Calculated properties

crystal, space group, system, experimental value, functional, remark, result
tetragonal cadmium tin arsenide (CdSnAs₂), "P4̄m2, #115", -, -, revTPSS, -, volume 28.4 Å³/atom
rhombohedral ordered AlP₀.₄As₀.₄Sb₀.₂, "R3m, #160", -, -, PET-OMAD-S (machine-learned potential), -, bulk modulus 68 GPa
Ga5AlSb6, P3m1, -, -, DFT (r2SCAN), -, computed band gap 0.52 eV
rhombohedral CuNaCl₂, "R3̄m, #166", lattice parameters set to NaCuBr₂ values, -, DFT (LDA), doubtful, hole mass (harmonic mean over directions) 2.204 m_e
BaSb2O6, P-31m, -1.2% biaxial strain in the (0001) plane, "unstrained BaSb2O6 (P-31m): a = 5.304, c = 5.76 Å (lower of two quoted experimental values)", DFT-PBE, -, lattice constant a 5.326 Å; lattice constant c 5.903 Å; density 5.461 g/cm³; mean distance to the nearest neighbour 2.095 Å; shortest distance from Ba to its first shell of neighbours 2.722 Å; longest distance from Ba to its first shell of neighbours 2.722 Å
hexagonal Ag₃Ca₃PSb₂, "P6̄, #174", -, -, DFT-PBEsol, -, volume 22.2 Å³/atom
orthorhombic TiSnPb₂O₆, "Pmm2, #25", -, -, DFT-PBE, -, volume 14.8 Å³/atom
wurtzite zinc sulfide, -, [0001] axis strained uniaxially by +0.5%, -, DFT-PBEsol, -, "energy relative to the unstrained cell 0.091 meV/atom; uniaxial stress, positive in tension 0.613 GPa"